DFT results

compound  space group  case  functional  remark  result  measured
Sc$_3$AlN$_4$  No. 65  -  PBEsol  -  ρ$_{calc}$ 4.294 g cm⁻³; mean nearest-neighbor separation 2.168 Å  -
HfZr$_2$S$_6$  No. 71  -  MACE-MPA-0 (machine-learned potential)  without LO-TO splitting  ω$_{max}$(Γ) 265 cm⁻¹  -
HfTiS$_4$  No. 164  +2% biaxial strain parallel to (0001)  PET-OMat-S+D3(BJ) (machine-learned potential)  -  elastic strain energy 7.703 meV atom⁻¹; mean in-plane normal stress in the tension-positive convention 3.052 GPa  -
ScHf$_2$Nb  No. 25  -1% biaxial strain parallel to (001)  PBEsol  -  longest center-to-vertex distance in the Nb coordination polyhedron 3.167 Å; strain perpendicular to the (001) plane 1.022 %  -
HfMo4CN4  Imm2  -  LDA  doubtful: it includes the strain energy of another functional's geometry  ΔH$_f$ -0.77 eV atom⁻¹  -
MnFeCoPd  No. 99  -  WC  -  calculated band gap 0.00 eV  -
GePb$_3$C$_3$Sn  No. 156  pressurized to 6 GPa  PET-OMat-S (machine-learned potential)  -  atomic volume 20.0 Å³ per atom  -
Mg$_4$SnZnO$_6$  No. 10  pressurized to 6 GPa  PBEsol  -  atomic volume 10.2 Å³ per atom  -
BeAl  P-6m2  at 2 GPa  PBE  -  N(E) within ~0.2 eV of E$_F$ 0.395 states/eV per atom; average v$_F$ 11.49 10⁵ m/s  -
PbGeCSi  No. 156  -2.4% biaxial strain parallel to (0001)  PBEsol  -  strain perpendicular to the (0001) plane 0.990 %  -
YAl3O6  C2/m  -1.2% biaxial strain in the (001) plane  LDA  -  calculated band gap 4.67 eV  -
Hf$_4$Mn$_7$Si$_6$  No. 229  -  PBE  -  unit cell dimension a 7.870 Å  -
MgTiSe$_3$  No. 99  -  PBE0  -  calculated direct band gap 2.768 eV  -
HfZr2TiN4  Cm  -  PBE  -  ρ$_{calc}$ 8.434 g cm⁻³; mean nearest-neighbor separation 2.228 Å; unit cell dimension a 6.251 Å; b 10.80 Å; c-axis lattice parameter 6.253 Å; conventional unit-cell parameter β 119.9 °  -
zinc-blende SiGe  No. 216  [110]–[001] shear strain: +2.25%  PBE  -  calculated direct band gap 1.532 eV  -
YInN$_2$  No. 166  -  LDA (VWN)  -  harmonic average of the effective mass of holes over crystal directions 0.619 m0  -
Si3P4  P63/m  -  PBE  -  relative energy vs. the I$\bar{4}$3d polymorph 32.42 meV atom⁻¹  -
Tl3AsS3  R3m  -  PBE  doubtful: it includes the strain energy of another functional's geometry  ΔH$_f$ -0.29 eV atom⁻¹  -
2H-aluminum monophosphide  -  -  r2SCAN  -  ΔH$_f$ -0.74 eV atom⁻¹  AlP (F-43m): formation enthalpy = -166.5 kJ/mol, or -0.8628 eV/atom (single crystal, 298 K)
ZnHgS$_2$  No. 115  -  HSE06@PBE  -  calculated band gap 1.58 eV  -
Ti$_3$MoSi$_8$  No. 38  -  PBE  -  N(E) within ~0.4 eV of E$_F$ 0.420 states/eV per atom  -
low-temperature 2H-barium manganese trioxide  -  +1% axial strain along [0001] at fixed cross-section  PBE  -  largest local spin magnetic moment μ$_{spin}$ 2.671 Bohr magnetons  BaMnO3 (P63cm): ordered moment = 1.31 μB (for Mn, at 1.7 K, by neutron diffraction, on a powder)
Li$_2$Fe$_2$TeO$_6$  No. 12  -  r2SCAN  -  net spin moment 0.00 μB per atom  -
Al$_2$SeS  -  two-dimensional structure, keeping the Ga$_2$SeS lattice  LDA  -  CBM effective mass 0.51 m0  -
Pb$_2$SeTe  No. 156  -  LDA  -  atomic volume 37.0 Å³ per atom  -
tin(II) oxide  -  two-dimensional structure  PBE+D3  without LO-TO splitting  ω$_{max}$(Γ) 546 cm⁻¹  -
hafnium(IV) oxide  No. 29  uniaxial [100] strain of +0.5%  PBE  -  unit cell dimension a 5.294 Å; b 5.041 Å; c-axis lattice parameter 5.075 Å; ρ$_{calc}$ 10.32 g cm⁻³; mean nearest-neighbor separation 2.067 Å; minimum first-shell distance around Hf 2.039 Å  unstrained HfO2 (phase not stated): density = 10.108 g/cm³ (X-ray diffraction)
In3AlGa2N6  P31m  +3% uniaxial strain along [0001]  GFN1-xTB (tight binding)  -  atomic volume 15.1 Å³ per atom  -
Li$_2$SnN$_2$  No. 164  -  PBEsol  -  atomic volume 10.0 Å³ per atom  -
CoCu5Sn6  P-3m1  +2% uniaxial strain along [1-100], other dimensions held  PBE  -  mean nearest-neighbor separation 2.623 Å; minimum first-shell distance around Co 2.512 Å; longest center-to-vertex distance in the Co coordination polyhedron 2.671 Å  -
InGa$_2$As$_3$  No. 156  +1.6% biaxial strain parallel to (10$\bar{1}$0)  vdW-DF-C09  -  elastic strain energy 4.785 meV atom⁻¹; mean in-plane normal stress in the tension-positive convention 1.857 GPa  -
In3Ga2As2Sb3  R3m  -  PBE  -  ΔH$_f$ -0.12 eV atom⁻¹  -